Calculated properties

Calculations on SnSi5C6 (P3m1) (-0.8% biaxial strain in the (0001) plane) with DFT-HSE06 yield a calculated smallest valence-to-conduction band gap at the same k-point of 3.360 eV.

Calculations on monoclinic Ga₄AlP₃NSb (Cm, #8) with DFT-r2SCAN yield a formation enthalpy of -0.38 eV/atom.

With DFT-HSE06, we obtain for CoMoCu (P4/nmm) a formation enthalpy of 0.49 eV/atom.

With DFT (LDA), we obtain for orthorhombic TaVB₄ (Immm, #71) an electronic DOS in a window of about ±0.2 eV centered on the Fermi energy of 0.396 states/eV per atom.

Calculations on monoclinic Cr₂Ta₂C₃ (C2/m, #12) (+3% biaxial strain in the (010) plane) with HISS yield a mean atomic volume of 11.0 Å³/atom.

Calculations on TiZn2Sb (P4/mmm) with MS-B86bl yield a formation enthalpy of -0.14 eV/atom.

Calculations on Ta4CuAl3 (P3m1) with r²SCAN+SOC yield a formation enthalpy of 0.02 eV/atom.

In experiments on unstrained CeCuGe (P63/mmc), the ordered moment is 1.11 μB (for Ce, 1.5 K, neutron powder diffraction). Calculations on CeCuGe (P63/mmc) (-0.8% biaxial strain in the (0001) plane) with AM05+SOC yield an electronic DOS in a window of about ±0.2 eV centered on the Fermi energy of 2.805 states/eV per atom, a maximum local spin moment of 0.627 μ_B and a largest magnitude of the atomic orbital moment μL of 0.429 μ_B.

Calculations on orthorhombic ordered Mg₀.₅Zn₀.₅S₀.₂₅Te₀.₇₅ (Pmm2, #25) (+3% uniaxial strain along [100], other dimensions held) with DFT-PBEsol (remark: without LO-TO splitting) yield a highest phonon wavenumber at q = 0 (without LO–TO splitting) of 325 cm⁻¹.

With PET-OMAD-S (machine-learned potential), we obtain for monoclinic Zr₄BiAs₃Se₄ (Cm, #8) a shear sound speed (polycrystalline) of 2.574 km/s and a ΘD (elastic) of 308.4 K.

In the lab, ZrTiO4 (alloy, Pbcn) shows a formation enthalpy of -2024 kJ/mol (298 K, oxide-melt solution calorimetry). With DFT-PBEsol, we obtain for monoclinic ordered Zr₀.₅Ti₀.₅O₂ (Pc, #7) (remark: doubtful: two programs disagree under PBEsol) a formation enthalpy of -3.31 eV/atom.

Calculations on orthorhombic calcium orthostannate (Pbam, #55) (+3% biaxial strain in the (001) plane, other dimensions held) with DFT-r2SCAN (remark: without LO-TO splitting) yield a highest phonon wavenumber at q = 0 (without LO–TO splitting) of 588 cm⁻¹.

With optB88-vdW, we obtain for tetragonal Ca₂Y₄PtAu₅ (I4/mmm, #139) (remark: doubtful: it includes the strain energy of another functional's geometry) a formation enthalpy of -1.00 eV/atom.

With vdW-DF, we obtain for Ni3In (P63/mmc) (+3% biaxial strain in the (11-20) plane) an electronic DOS in a window of about ±0.2 eV centered on the Fermi energy of 1.470 states/eV per atom and a maximum local spin moment of 0.001 μ_B.

Measurements on ZnS (4-layer polytype, P63mc) find a volume of 19.81 Å³/atom (diffraction). With Stillinger-Weber (force field), we obtain for 9R-zinc sulfide (R3m, #160) a mean atomic volume of 19.8 Å³/atom.

With DD-r²SCANH, we obtain for tetragonal Cs₂MnF₂Cl₄ (I4/mmm, #139) a maximum local spin moment of 3.317 μ_B.

Calculations on rhombohedral KRhSe₂ (R3̄m, #166) with PET-OMat-S (machine-learned potential) yield a softest optical mode frequency at q = 0 (negative if unstable) of 94.85 cm⁻¹, a κl,avg (300 K) of 4.199 W/m-K, a lattice thermal conductivity perpendicular to the c axis at 300 K of 5.511 W/m-K, a lattice thermal conductivity in the c direction at 300 K of 1.573 W/m-K and a directionally averaged lattice thermal conductivity at 300 K without isotope scattering of 4.264 W/m-K.

With DFT-PBEsol, we obtain for hexagonal ordered NaBeP₀.₅As₀.₅ (P6̄m2, #187) a hole effective mass (harmonic mean over directions) of 0.352 m₀, a G_Hill of 37.59 GPa, a VRH-averaged elastic modulus E of 90.10 GPa, an elastic constant C11 of 167.8 GPa and an elastic constant C12 of 38.60 GPa.

With DFT-r2SCAN, we obtain for rhombohedral ordered BaS₀.₅Se₀.₅ (R3̄m, #166) (-1.6% uniaxial strain along [0001]) a calculated electronic band gap of 2.44 eV.

Calculations on rhombohedral TiMoS₄ (R3m, #160) (-2.4% uniaxial strain along [1-100], other dimensions held) with DFT (LDA) yield a calculated electronic band gap of 0.00 eV.

Calculations on hexagonal CaZnGa (P6₃/mmc, #194) with DFT-r2SCAN yield a formation enthalpy of -0.46 eV/atom.

Calculations on trigonal Co₃Ag₂Ru₃ (P3m1, #156) (on the lattice of Co3Ag2Cu3) with r²SCAN+rVV10 yield a calculated electronic band gap of 0.00 eV.

With DFT-HSE06, we obtain for rhombohedral AlB₄N₄P (R3m, #160) (+1.2% shear strain between [11-20] and [1-100]) (remark: doubtful) a calculated electronic band gap of 0.39 eV.

With DFT-PBEsol, we obtain for monoclinic ordered Sr₀.₇₅Ca₀.₂₅Se₂ (P2, #3) (remark: without LO-TO splitting) a highest phonon wavenumber at q = 0 (without LO–TO splitting) of 231 cm⁻¹.